Computed values

PBEsol run on CdIn3 (space group P63/mmc), (0001) surface, 5.4 Å film finished: computed Eg = 0.00 eV
PBE run on CoNiSi2 (space group Pmc21), (010) surface, 11.5 Å film finished: workfunction = 3.90 eV
PBE run on PtNi2 (space group P21/m), (010) surface, 4.0 Å film finished: spin polarization near the Fermi level = -80.99 %, largest atomic spin magnetic moment = 0.931 μ_B
PBEsol run on orthorhombic GaAl3P3As (space group Amm2) finished: average volume per atom = 21.0 Å³ per atom
LDA run on monoclinic ZnAg3 (space group C2/m), (0 1 0) surface, film thickness 4.3 Å finished: workfunction = 4.31 eV
PBEsol run on orthorhombic Ga (space group Cmce) finished: lattice parameter a = 4.498 Å, lattice parameter b = 7.646 Å, c lattice constant = 4.511 Å, density = 5.970 g/cm^3, nearest-neighbor distance averaged over all atoms = 2.495 Å, shortest interatomic contact = 2.495 Å [experiment: a = 4.511, b = 7.645, c = 4.517 Å (diffraction, on the paper's own axes), density = 5.91 g/cm³ (alpha (A11))]
LDA run on cubic MgO (space group Fm-3m), (0 0 1) surface, film thickness 8.5 Å finished: ionisation energy = 5.35 eV [experiment: MgO (Fm-3m): ionisation energy = 6.7 eV (MIES)]
PBE+D3(BJ) run on trigonal Ga2AlIn3P3As3 (space group P31m), (10-10) surface, film thickness 6.2 Å finished: ionisation energy = 5.25 eV
r²SCAN run on hexagonal SrBa3H6N2Se12 (space group P-6) finished: heat of formation = -0.59 eV/atom
PET-OMat-S (machine-learned potential) run on hexagonal MoTiS2Te2 (space group P-6m2), arsenic dopant on a tellurium site, 1/8 substitution (remark: doubtful: it includes the strain energy of another functional's geometry) finished: energy of substitution = 0.59 eV
PBEsol run on cubic ordered AlSb0.75P0.25 (space group P-43m) finished: highest Γ-point phonon frequency of the simulation cell = 362.6 cm⁻¹, energy of mixing ΔE_mix (reference states: AlP and AlSb, both in space group F-43m) = 47.34 meV per atom
r²SCAN run on MoN, (11-20)-oriented slab, around 7 Å in thickness finished: workfunction = 4.36 eV
PBE run on hexagonal WN (space group P63/mmc), (10-10) surface, film thickness 9.8 Å finished: workfunction = 4.46 eV [experiment: WN (phase not stated): work function = 5 eV]
PBE run on rhombohedral In2CS (space group R3m), (11-20) surface, film thickness 3.8 Å finished: conduction band minimum below the vacuum level = 4.17 eV
LDA run on Pt4RuIrNi2Si8 (space group Cm) (remark: doubtful: it includes the strain energy of another functional's geometry) finished: energy of mixing ΔE_mix (reference states: Pt2IrNiSi4 and Pt2RuNiSi4, both in space group Pm) = 0.458 meV per atom
PBE run on CuAu-ordered Ga0.5Al0.5As (space group P-4m2), neutral arsenic self-interstitial, 32 atoms per supercell finished: maximum host-atom displacement = 0.819 Å